compound; space group; system; theory; remark; result; expt.
ZrNiLi2O4; No. 12; uniaxial [010] strain of -1.6%; PW91; -; mean atomic volume 10.0 Å³/atom; -
Ta3VS10; Pm; -; r2SCAN; doubtful: it includes the strain energy of another functional's geometry; heat of formation -0.80 eV/atom; -
CuAu-ordered Ga2AsP; P-4m2; +3% biaxial strain in the (001) plane; PBE; -; mean atomic volume 23.0 Å³/atom; -
TiVC2; R-3m; -; r2SCAN; -; electronic density of states near the Fermi level (within about 0.4 eV) 0.403 states/eV per atom; -
Se; No. 152; -; r2SCAN+D4; doubtful: it relaxed to a cell whose proportions differ from the given one's by over 8%; computed min. direct gap 1.355 eV; smallest direct gap 1.95 eV (at an unstated temperature)
VOCl; -; atomically thin sheet, under an in-plane biaxial strain of -1%; r2SCAN; -; "mean distance to the closest neighbouring atom 2.094 Å; separation of the outermost nuclei along the surface normal 5.290 Å; shortest V–neighbor distance in the first coordination shell 1.957 Å; maximum first-shell V–neighbour separation r_max 2.370 Å"; -
FeCr3Si4; No. 146; biaxial ε_∥ = +3.6%, (0001) plane; PBE; -; mean atomic volume 12.5 Å³/atom; -
SrCa3S; No. 221; -; AM05; -; mean atomic volume 34.9 Å³/atom; -
HfWTi2O8; Cmmm; -; LAK; -; net spin moment 0.17 μ_B/atom; -
Sn3Si4C5Ge2; No. 8; biaxial ε_∥ = -2.4%, (001) plane; SevenNet-0 (machine-learned potential); -; direction-averaged in-plane stress σ_ip (positive for tension) -3.812 GPa; -
AlBaGe; No. 187; -; PBEsol; without LO-TO splitting; highest phonon wavenumber at q = 0 (without LO–TO splitting) 341 1/cm; -
BiMoF; No. 187; -; LDA; doubtful: it includes the strain energy of another functional's geometry; heat of formation -0.35 eV/atom; -
MgNaP; No. 129; -; HSE06; -; computed energy band gap 2.45 eV; -
CoFeCr2O6; No. 146; -; PBE0; -; net spin moment 1.10 μ_B/atom; -
ZnSr2N2; No. 139; -; PBEsol; -; "a 3.826 Å; unit-cell parameter c 12.71 Å; calculated density 4.793 g/cm^3; mean distance to the closest neighbouring atom 2.102 Å; shortest Zn–neighbor distance in the first coordination shell 1.824 Å; maximum first-shell Zn–neighbour separation r_max 1.824 Å"; a = 3.857, c = 12.935 Å (diffraction)
Hf3GeO8; No. 10; -; PBE; -; ⟨d⟩ from the Hf site to its 6 NNs 2.095 Å; -
Sn3MgO4; No. 99; -; LDA; -; electron band mass 0.49 mₑ; -
CaBaC2O6; No. 166; -; PBEsol; -; computed energy band gap 4.18 eV; -
MnW; No. 65; -; PBE; -; "electronic density of states near the Fermi level (within about 0.2 eV) 0.854 states/eV per atom; Fermi-surface average of v_F 4.565 10⁵ m/s; near-E_F spin polarization 38.16 %; largest on-site spin moment 1.452 Bohr magnetons"; -
rock-salt ScN; Fm-3m; -; optB88-vdW; -; heat of formation -2.28 eV/atom; formation enthalpy -284.5 kJ/mol (single crystal, 298 K)
Li3PS2Se2; No. 42; -; PBE; -; heat of formation -0.83 eV/atom; -
GeS; -; atomically thin sheet; LDA; -; ionization potential (IP) 4.76 eV; -
AlGaBN3; No. 156; -; LAK; -; computed min. direct gap 4.151 eV; -
β-In2Se3; R-3m; -; PBE+rVV10L; doubtful: it includes the strain energy of another functional's geometry; heat of formation -0.47 eV/atom; In2Se3 (phase not stated): formation enthalpy -82 kcal/mol (298 K)